Li2IrSi3 (P63/mmc): calculated and measured properties

Debye temperature
- calculated, MACE-MPA-0 (machine-learned potential): 399.2 K
- calculated, PBEsol: 487 K
- calculated, r²SCAN: 504 K
- expt.: 486 K (polycrystal, calorimetric, T^3 term of normal-state heat capacity below 7 K)

Lattice constant c
- calculated, r²SCAN: 7.869 Å
- expt.: 7.84 Å (293 K, synchrotron powder X-ray diffraction)

Electron-phonon coupling
- calculated, PBEsol + spin-orbit coupling: 0.5
- calculated, r²SCAN: 0.53
- calculated, Eliashberg theory (on r2SCAN's linear response, with PBEsol's spin-orbit correction): 0.53
- expt.: 0.52 (polycrystal, by McMillan's formula, McMillan formula from Tc = 3.7 K and calorimetric Debye temperature)

Lattice constant a
- calculated, r²SCAN: 4.983 Å
- expt.: 5.018 Å (293 K, synchrotron powder X-ray diffraction)